At the DFT (PBEsol) level, monoclinic ZrO2 (space group P21/c) (+1.6% biaxial strain in the (010) plane) shows a total energy per atom referenced to zero strain of 4.456 meV/atom and a mean in-plane stress (negative in compression) of 4.119 GPa.

According to MACE-MPA-0+D3(BJ) (machine-learned potential), rutile (TiO₂) (+1.5% biaxial strain in the (001) plane) has a total energy per atom referenced to zero strain of 4.970 meV/atom and a mean in-plane stress (negative in compression) of 4.967 GPa.

According to GFN1-xTB (tight binding), Mo4SSe6Te (space group Pm) (+4.5% uniaxial strain along [010], other dimensions held) (remark: doubtful: it relaxed to a cell whose proportions differ from the given one's by over 8%) has a total energy per atom referenced to zero strain of 14.23 meV/atom and a uniaxial stress (tension positive) of 4.817 GPa.

According to DFT (PBE), Al₂PSb (space group No. 115) (+2.4% uniaxial strain along [100]) (remark: without LO-TO splitting) has a highest-frequency Γ mode without LO–TO splitting of 372 1/cm.

At the PET-OMat-S (machine-learned potential) level, In₅GaN₆ (space group No. 156) (-3% uniaxial strain along [11-20]) shows a V/N of 15.2 Å3/atom.

At the MACE-MPA-0 (machine-learned potential) level, BaPd₂PSb (space group No. 99) shows a Hill shear modulus of 21.88 GPa, an isotropic Young's modulus in the Voigt–Reuss–Hill (VRH) scheme of 57.16 GPa, an elastic stiffness constant C11 of 108.7 GPa, an elastic stiffness constant C12 of 22.04 GPa, an elastic stiffness constant C13 of 42.50 GPa and an elastic stiffness constant C33 of 45.59 GPa.

When Si2N2O (Cmc21) is measured, a = 8.872, b = 5.492, c = 4.849 Å (diffraction, on the paper's own axes). When unstrained Si2N2O (Cmc21) is measured, the density is 2.8 g/cm³ (theoretical (fully dense) density). At the DFT (PBE) level, Si₂N₂O (space group No. 36) (-0.5% biaxial strain in the (001) plane) shows a lattice parameter a of 8.921 Å, a cell parameter along the b axis of 5.522 Å, a lattice parameter c of 4.904 Å, a ρ of 2.755 g/cm3, a ⟨dNN⟩ of 1.675 Å and a minimum first-shell coordination distance d_min of Si of 1.637 Å.

According to DFT (LDA), CsLuNiO3 (space group Imm2) has a V/N of 13.8 Å3/atom.

According to DFT (PBE), NaLiS₂ (space group No. 156) (+1.5% biaxial strain in the (0001) plane, other dimensions held) has a harmonic average of the effective mass of holes over crystal directions of 1.474 mₑ, a total energy per atom referenced to zero strain of 2.179 meV/atom and a mean in-plane stress (negative in compression) of 1.146 GPa.

At the MS2 level, a 2D sheet of Mo₄Se₇S (+2% biaxial strain in its plane) shows a harmonic average of the effective mass of holes over crystal directions of 0.570 mₑ.

At the DFT (PBE) level, YSc2AlN4 (space group I-4m2) (+0.75% uniaxial strain along [100]) shows a V/N of 11.9 Å3/atom.

At the optB88-vdW level, CuSnO₂ (space group No. 99) (remark: doubtful: it relaxed to a cell whose proportions differ from the given one's by over 8%) shows an incompressibility of 44 GPa.

In the lab, WO3 (P21/c) shows a smallest direct gap of 3.5 eV (direct optical gap, photoelectrochemical). According to rSCAN, WO₃ (space group No. 113) has a calculated direct gap Eg,dir of 1.226 eV.

According to DFT (PBEsol), NiGa₄ (space group No. 139) has a formation energy per atom of -0.19 eV atom⁻¹.

At the rev-vdW-DF2 level, SnGeSe2 (space group Pmc21) (+1% biaxial strain in the (001) plane, other dimensions held) shows a ⟨dNN⟩ of 2.641 Å, a minimum first-shell coordination distance d_min of Sn of 2.809 Å and a largest Sn–ligand distance in the first coordination shell of 2.832 Å.

According to DFT (LDA), HSe (space group P41212) has a calculated direct gap Eg,dir of 2.529 eV.